Calculated properties

Within WC, Co2Al13Cd (Amm2) (+1% biaxial strain in the (001) plane) is found to have a density of states within about 0.4 eV of the Fermi level of 0.472 states/eV per atom.

monoclinic Nb1 O8 Ta1 V2 (C2/m, No. 12) ((100)-plane biaxial strain: +3%) was studied in DFT (LDA), where its density of states within about 0.4 eV of the Fermi level equals 0.593 states/eV per atom, its spin polarisation near the Fermi level equals 74.11 %, its largest spin moment on one atom equals 1.538 μB and its mean in-plane stress, positive in tension equals 7.525 GPa.

Within DFT (r2SCAN), monoclinic C1 Si2 (Cm, No. 8) is found to have a density of states within about 0.4 eV of the Fermi level of 0.058 states/eV per atom.

trigonal Re4 S1 Se1 Te6 (P3m1, No. 156) was studied in rSCAN, where its density of states within about 0.4 eV of the Fermi level equals 0.517 states/eV per atom, its spin polarisation near the Fermi level equals 51.36 % and its largest spin moment on one atom equals 0.953 μB.

trigonal Pt4 S3 Se3 Te2 (P3m1, No. 156) was studied in rVV10, where its density of states within about 0.4 eV of the Fermi level equals 0.580 states/eV per atom.

orthorhombic Mo3 Ru1 Si8 (Cmmm, No. 65) (+1% axial strain in the [010] direction) was studied in DFT (PBE), where its density of states within about 0.4 eV of the Fermi level equals 0.350 states/eV per atom.

tetragonal Cu1 Mn1 Sb1 (I4̄m2, No. 119) ((001)-plane biaxial strain: -2%) was studied in DFT (PBE), where its density of states within about 0.4 eV of the Fermi level equals 0.386 states/eV per atom, its largest spin moment on one atom equals 3.926 μB, its energy relative to the unstrained cell equals 4.512 meV/atom and its mean in-plane stress, positive in tension equals -1.858 GPa. Experiment gives unstrained Cu1 Mn1 Sb1 (F-43m) an ordered moment of 3.8 μB (single crystal, for Mn, single-crystal neutron diffraction at low temperature).

orthorhombic Nb1 O4 V1 (Pbcn, No. 60) was studied in DFT (PBEsol), where its density of states within about 0.4 eV of the Fermi level equals 0.367 states/eV per atom, its spin polarisation near the Fermi level equals 66.06 %, its largest spin moment on one atom equals 1.573 μB and its energy relative to the Pc structure equals -11.71 meV/atom.

Within DFT (LDA), Hf2TiMoSi2 (P21/m) (+2.4% biaxial strain in the (010) plane) is found to have a density of states within about 0.4 eV of the Fermi level of 0.639 states/eV per atom and a largest spin moment on one atom of 0.000 μB.

Within DFT (PBE), Pt3NiSi4 (Cmc21) (-2% biaxial strain in the (001) plane) is found to have a density of states within about 0.4 eV of the Fermi level of 0.257 states/eV per atom.

trigonal Co5 Ir5 Ru2 (P3m1, No. 156) ((101̄0)-plane biaxial strain: +1%) was studied in DFT (PBEsol), where its density of states within about 0.4 eV of the Fermi level equals 1.195 states/eV per atom, its spin polarisation near the Fermi level equals -1.96 %, its largest spin moment on one atom equals 1.675 μB, its energy relative to the unstrained cell equals 4.583 meV/atom and its mean in-plane stress, positive in tension equals 5.532 GPa.

Ag10Cu2Sn3Sb (Pm) (+1.6% uniaxial strain along [010], other dimensions held) was studied in DFT (PBE), where its density of states within about 0.4 eV of the Fermi level equals 0.270 states/eV per atom.

rhombohedral Al1 Mg1 (R3̄m, No. 166) was studied in MS2, where its density of states within about 0.4 eV of the Fermi level equals 0.412 states/eV per atom.

Within rev-vdW-DF2, α-AgF2 (Pbca) is found to have a density of states within about 0.4 eV of the Fermi level of 0.573 states/eV per atom.

trigonal Cu4 S3 Se1 (P3m1, No. 156) was studied in DFT (PBE), where its density of states within about 0.4 eV of the Fermi level equals 0.819 states/eV per atom.

orthorhombic Ge4 Ta1 V1 (Pmc2₁, No. 26) was studied in DFT (PBE), where its density of states within about 0.4 eV of the Fermi level equals 0.575 states/eV per atom.

Within rSCAN, tetragonal Cr2 Mo1 O12 Pb4 W1 (I4/mmm, No. 139) (remark: not the ground state; doubtful) is found to have a density of states within about 0.4 eV of the Fermi level of 0.165 states/eV per atom, a spin polarisation near the Fermi level of -78.48 % and a largest spin moment on one atom of 2.715 μB.

Within DFT (r2SCAN), Mn2GaAl (Pmmm) (no spin) is found to have a density of states within about 0.4 eV of the Fermi level of 1.775 states/eV per atom.

Within DFT (r2SCAN), orthorhombic Al6 Co1 Rh3 Ru2 (Pmmm, No. 47) (-3% axial strain in the [001] direction) is found to have a density of states within about 0.4 eV of the Fermi level of 0.275 states/eV per atom, an energy relative to the unstrained cell of 12.16 meV/atom and a uniaxial stress, positive in tension of -10.05 GPa.

orthorhombic Ge8 Nb1 Ta2 W1 (Pmmm, No. 47) was studied in DFT (PBEsol), where its density of states within about 0.4 eV of the Fermi level equals 0.282 states/eV per atom.

hexagonal Sn3 Th5 (P6₃/mcm, No. 193) was studied in r2SCAN+D3(BJ)+SOC (remark: doubtful), where its density of states within about 0.4 eV of the Fermi level equals 0.766 states/eV per atom.

orthorhombic B2 Mn1 Nb1 (Amm2, No. 38) (FM) was studied in PW91, where its density of states within about 0.4 eV of the Fermi level equals 0.512 states/eV per atom, its spin polarisation near the Fermi level equals 29.47 % and its largest spin moment on one atom equals 1.999 μB.

trigonal Au1 In1 Ni1 (P3m1, No. 156) was studied in DFT (PBE), where its density of states within about 0.4 eV of the Fermi level equals 0.484 states/eV per atom.

Within DFT (r2SCAN), trigonal Pt5 Rh2 Ru7 (P3m1, No. 156) ((101̄0)-plane biaxial strain: +0.8%) is found to have a density of states within about 0.4 eV of the Fermi level of 1.169 states/eV per atom, an energy relative to the unstrained cell of 2.755 meV/atom and a mean in-plane stress, positive in tension of 3.838 GPa.

trigonal Co1 Pt1 Ru1 Si6 (P3m1, No. 156) was studied in DFT (PBEsol), where its density of states within about 0.4 eV of the Fermi level equals 0.349 states/eV per atom.

Within DFT (PBE), trigonal Rh1 Ru5 (P3̄m1, No. 164) is found to have a density of states within about 0.4 eV of the Fermi level of 0.941 states/eV per atom.

trigonal S1 Se5 Sn4 Te2 (P3m1, No. 156) ((0001)-plane biaxial strain: +1%) was studied in PBE+D3(BJ), where its density of states within about 0.4 eV of the Fermi level equals 0.279 states/eV per atom and its mean in-plane stress, positive in tension equals 0.783 GPa.

Within DFT (PBEsol), ZrTaNb4N6 (P3m1) (+0.75% biaxial strain in the (0001) plane) is found to have a density of states within about 0.4 eV of the Fermi level of 0.256 states/eV per atom, an energy relative to the unstrained cell of 2.513 meV/atom and a mean in-plane stress, positive in tension of 5.304 GPa.

Within DFT (LDA), monoclinic Mo1 Nb2 S8 W1 (Cm, No. 8) ((100)-plane biaxial strain: -2.4%) (remark: doubtful) is found to have a density of states within about 0.4 eV of the Fermi level of 0.442 states/eV per atom.

hexagonal N6 Nb4 Ta1 V1 (P6̄, No. 174) (+2% axial strain in the [11̄00] direction) was studied in DFT (r2SCAN), where its density of states within about 0.4 eV of the Fermi level equals 0.193 states/eV per atom, its energy relative to the unstrained cell equals 5.397 meV/atom and its uniaxial stress, positive in tension equals 7.984 GPa.

eta-Fe₅Si₃ ((0001)-plane biaxial strain: +2%) was studied in DFT (PBE), where its density of states within about 0.4 eV of the Fermi level equals 0.864 states/eV per atom, its spin polarisation near the Fermi level equals -53.56 %, its largest spin moment on one atom equals 1.948 μB, its energy relative to the unstrained cell equals 11.08 meV/atom and its mean in-plane stress, positive in tension equals 7.617 GPa. Experiment gives unstrained Fe5Si3 (D8_8 (Mn5Si3 type), P63/mcm) an ordered moment of 1.55 μB (for Fe, 0 K, 6g site).

Within DFT (PBE), cubic Au1 In5 S8 (F4̄3m, No. 216) (remark: doubtful) is found to have a density of states within about 0.4 eV of the Fermi level of 0.049 states/eV per atom.